Computed values

Crystal, Symmetry, Case, lab value, Theory, Remark, Result
AgF4NaNi, "I4mm, #107", -, -, GGA-PBEsol, -, average volume per atom 13 Å^3/atom
CoRu3Si4, Pm, +0.75% uniaxial strain along [100], -, GGA-PBE, -, cell parameter a 5.728 angstrom; cell length b 2.951 angstrom; unit cell dimension c 6.273 angstrom; D_calc 7.430 g/cm3; mean nearest-neighbour distance 2.402 angstrom; distance from cobalt to the closest atom in its first coordination shell 2.353 angstrom
cesium hexafluorosilicate (Cs2SiF6), "Fm-3m, #225", at 5 GPa, -, r²SCAN, -, calculated E_gap 8.9 eV
CaTi2SnO6, Fm-3m, -, -, SevenNet-0 (machine-learned potential), -, lowest Γ-point phonon frequency excluding acoustic modes (imaginary reported as negative) -189.3 1/cm
Hf2TiS3Se3, Cm, "+1.5% biaxial strain in the (001) plane, other dimensions held", -, PET-MAD-S 1.6+D3(BJ) (machine-learned potential), -, energy relative to the unstrained structure 4.600 meV per atom; mean biaxial stress (tension positive) 2.163 GPa
Ga2ScV, "Pmmm, #47", -, -, GGA-PBEsol, -, formation energy from the elements -0.4 eV per atom
AlInSb2, "P3m1, #156", +3.6% shear strain between [11-20] and [0001], -, GGA-PBEsol, without LO-TO splitting, highest-frequency Γ mode without LO–TO splitting 304 1/cm
lithium oxide (Li2O), "Pn-3m, #224", -, -, HSE06, -, calculated lowest direct bandgap 4.728 eV
AlN, F-43m, +1% biaxial strain in the (111) plane, "unstrained AlN (zincblende, F-43m): band gap 5.34 eV", HSE06, -, calculated E_gap 4.5 eV
MoReS4, "P-6m2, #187", at 2 GPa, -, rev-vdW-DF2, -, density of states within about 0.2 eV of the Fermi energy 0.563 states/eV per atom
EuMg2Sb2, "P-3m1, #164", at 6 GPa, -, PBEsol+U, -, largest atomic spin magnetic moment 6.739 Bohr magnetons
vacancy-ordered double perovskite rubidium hexachlorostannate, -, -, -, WC, -, average electron effective mass 0.49 m_0
N5Nb3Ta2, "P-6m2, #187", +0.8% biaxial strain in the (0001) plane, -, GGA-PBEsol, doubtful, density of states within about 0.2 eV of the Fermi energy 0.085 states/eV per atom
Nb2WTiO8, Pmmm, -, -, GGA-PBEsol, -, density of states within about 0.4 eV of the Fermi energy 0.521 states/eV per atom
FHHg, "F-43m, #216", -, -, GGA-PBE, -, D_calc 8.759 g/cm3; mean nearest-neighbour distance 2.386 angstrom; cell parameter a 5.510 angstrom; average distance from the Hg site to its 8 nearest neighbors 2.386 angstrom
S5Se3Sn4, "Pm, #6", Pm order with 33% unlike pairs, "SnS1.25Se0.75 (alloy, P-3m1): optical gap 1.71 eV (300 K, piezoreflectance)", HSEsol, -, calculated lowest direct bandgap 1.264 eV
Cd4Hg2S5Se, "P3m1, #156", +3% biaxial strain in the (11-20) plane, -, GGA-PBEsol, -, average volume per atom 26 Å^3/atom
LuNaO2, "R-3m, #166", at 1.5 GPa, -, GGA-PBEsol, -, calculated lowest direct bandgap 1.365 eV
InO3Sc, "R32, #155", -, -, GGA-PBEsol, doubtful, hole effective mass (harmonic mean over directions) 1.371 m_0
GeSb2Se2Te2, I-4m2, -, -, GGA-PBEsol, -, cell parameter a 5.807 angstrom; unit cell dimension c 11.77 angstrom; D_calc 6.105 g/cm3; mean nearest-neighbour distance 2.872 angstrom
AuPt, "R-3m, #166", -, -, GGA-PBEsol, -, formation energy from the elements 0.0 eV per atom
HfTiB4, P6/mmm, +1.2% uniaxial strain along [0001], -, r²SCAN, -, calculated E_gap 0.0 eV
AlAs2In2Sb, "Imm2, #44", -, -, revPBE, -, formation energy from the elements -0.3 eV per atom
Sc3Al5N8, Pm, -, -, SevenNet-0 (machine-learned potential), -, average volume per atom 12 Å^3/atom